DFT results

Calculations on ReWS2Se2 (space group P-6m2) (+2% uniaxial strain along [1-100]) with PBE+D3(BJ) yield a lattice constant a of 3.200 Å, a lattice constant c of 12.53 Å, a density of 8.948 g/cm³, a mean distance to the nearest neighbour of 2.470 Å, a shortest distance from W to its first shell of neighbours of 2.412 Å and a longest distance from W to its first shell of neighbours of 2.425 Å.
Calculations on La1 O4 Ta1 (space group Pmn2₁, no. 31) with DFT-PBEsol yield a volume of 24.0 Å³/atom. When La1 O4 Ta1 (Cmc21) is measured, the volume is 13.63 Å³/atom (diffraction).
With r2SCAN+rVV10, we obtain for O6 Sr2 Ti1 Zr1 (space group Amm2, no. 38) a theoretical band gap of 3.16 eV.
Calculations on TiMoS4 (space group P-6m2) with GFN1-xTB (tight binding) (remark: doubtful: it relaxed to a cell whose proportions differ from the given one's by over 8%) yield a shear modulus (Hill average) of 18.71 GPa, a Young's modulus (Hill average) of 50.35 GPa, an elastic constant C11 of 139.0 GPa, an elastic constant C12 of 49.66 GPa and an elastic constant C13 of 15.09 GPa.
With DFT-PBE, we obtain for KBiO2 (space group R-3m) (at 15 GPa) a theoretical band gap of 1.03 eV.
With DFT-PBEsol, we obtain for O2 Si1 (space group Ama2, no. 40) a volume of 15.5 Å³/atom. When O2 Si1 (P3121) is measured, the volume is 12.58 Å³/atom (diffraction).
Calculations on brannerite-type ZnV₂O₆ (under biaxial strain of -2.4% in the (001) plane) with DFT-r2SCAN yield a longest distance from Zn to its first shell of neighbours of 2.174 Å and a strain normal to the (001) plane of 4.363 %.
With HSE06@PBE, we obtain for cubic K₂SnBr₆ (space group Fm3̄m, no. 225) a theoretical smallest direct gap of 2.225 eV.
With GFN1-xTB (tight binding), we obtain for zinc-blende GaP (uniaxial [110] strain of +2%) an energy relative to the unstrained cell of 2.781 meV/atom and a uniaxial stress, positive in tension of 1.954 GPa.
Calculations on C1 O8 Si3 (space group C2, no. 5) with DFT-PBEsol yield a shear modulus (Hill average) of 49.26 GPa and a Young's modulus (Hill average) of 97.74 GPa.
Calculations on Hf2WVO8 (space group Cmmm) (+2% biaxial strain in the (100) plane) with r2SCAN+rVV10 yield a theoretical band gap of 0.00 eV.
With DFT-PBEsol, we obtain for C1 Ga1 In2 W2 (space group Amm2, no. 38) a density of states within about 0.2 eV of the Fermi level of 0.505 states/eV per atom.
Calculations on ilmenite NiTiO₃ (uniaxial [11̄00] strain of +2.4%) with DFT-PBE yield a magnetic moment of 0.40 μB/atom. When unstrained NiTiO3 (R-3) is measured, the saturation moment per atom is 0.446 μB (in a saturating field, 1.5 K, pulsed-field magnetisation).
With GLLB-SC, we obtain for ordered Mg₀.₂₅Zn₀.₇₅O (space group P4̄3m, no. 215) (uniaxial [001] strain of -1.5%) a theoretical smallest direct gap of 3.114 eV. In experiments on Mg0.25Zn0.75O (alloy, P63mc), the band gap is 3.83 eV (film, optical absorption).
Calculations on Cu5 Ni2 (space group C2/m, no. 12) (under biaxial strain of -2% in the (001) plane) with DFT-PBE yield a longest distance from Ni to its first shell of neighbours of 2.591 Å and a strain normal to the (001) plane of 2.209 %.
Calculations on ordered Hf₀.₅Zr₀.₅O₂ (space group Cmmm, no. 65) with SevenNet-l3i5 (machine-learned potential) yield a volume of 13.0 Å³/atom.
With PET-OMAD-S (machine-learned potential), we obtain for GaYN2 (space group Cm) a formation energy of -0.97 eV/atom.
Calculations on Mo3FeN4 (space group P2/m) with MACE-MPA-0 (machine-learned potential) yield a shear modulus (Hill average) of 154.7 GPa and a Young's modulus (Hill average) of 404.2 GPa.
With vdW-DF-cx, we obtain for NbN (space group Fm-3m) a volume of 10.6 Å³/atom. When it is measured, the volume is 10.52 Å³/atom (diffraction).
With GFN1-xTB (tight binding), we obtain for a sheet of PtZrSSe3 (+1.5% biaxial strain in its plane) an energy relative to the unstrained cell of 2.900 meV/atom and a mean in-plane stress, positive in tension of 0.802 N/m.
Calculations on Au1 In1 S1 Te1 (space group R3m, no. 160) (external pressure of 1.5 GPa) with DFT-PBE (remark: doubtful: the average over energy may be far from the value at the Fermi level itself, and can even change the other way) yield a density of states within about 0.2 eV of the Fermi level of 0.082 states/eV per atom.
Calculations on Ni1 Si2 (space group I4/mmm, no. 139) with DFT (LDA) yield a density of states within about 0.2 eV of the Fermi level of 0.498 states/eV per atom, a mean Fermi velocity of 6.506 10⁵ m/s and an energy relative to the fluorite structure of 408.2 meV/atom.
With PET-MAD-S 1.6 (machine-learned potential), we obtain for wurtzite AlN (space group P6₃mc, no. 186) (uniaxial [0001] strain of -1%) an energy relative to the unstrained cell of 1.025 meV/atom and a uniaxial stress, positive in tension of -3.127 GPa.
With PET-OMat-S (machine-learned potential), we obtain for ordered W₀.₇₅Mo₀.₂₅O₃ (space group P4mm, no. 99) (under biaxial strain of -2% in the (001) plane) a volume of 14.0 Å³/atom.
Calculations on P8 Ru6 V7 (space group P6/m, no. 175) with DFT-PBE yield a magnetic moment of 0.05 μB/atom.
With HSE06@PBE, we obtain for N8 Si5 Zr1 (space group I4̄, no. 82) (uniaxially strained by +1.6% along [100], zero transverse strain) a theoretical smallest direct gap of 4.480 eV.
With DFT-r2SCAN, we obtain for lisitsynite (KBSi₂O₆) (external pressure of 1.5 GPa) a longest distance from K to its first shell of neighbours of 2.645 Å and a change in volume of -2.318 %.
Calculations on KLuS2 (space group R-3m) with PBEsol+D3(BJ) yield a theoretical band gap of 1.91 eV. Experimentally, it has an optical gap of 4.03 eV (at room temperature, by photoluminescence excitation, on Eu-doped single-crystalline platelets).
With GW (G₀W₀@PBEsol), we obtain for WO3 (space group Pm-3m) (-0.75% biaxial strain in the (001) plane) a theoretical smallest direct gap of 2.250 eV. Experimentally, unstrained WO3 (P21/c) has a smallest direct gap of 3.5 eV (direct optical gap, photoelectrochemical).
Calculations on As1 Fe4 (space group Pm3̄m, no. 221) with PW91 yield a magnetic moment of 1.92 μB/atom.
With DFT-PBE, we obtain for Ge1 N4 Pb1 Si1 (space group Pm, no. 6) (remark: doubtful) a hole mass (harmonic mean over directions) of 1.520 m_e.
Calculations on diamond cubic Si with DFT-PBE yield a shear modulus (Hill average) of 62.12 GPa, a Young's modulus (Hill average) of 151.1 GPa and an energy relative to the R-3 structure of -159.5 meV/atom. As measured, it has a shear modulus of 68.1 GPa (Voigt average of single-crystal constants) and a Young's modulus of 170 GPa.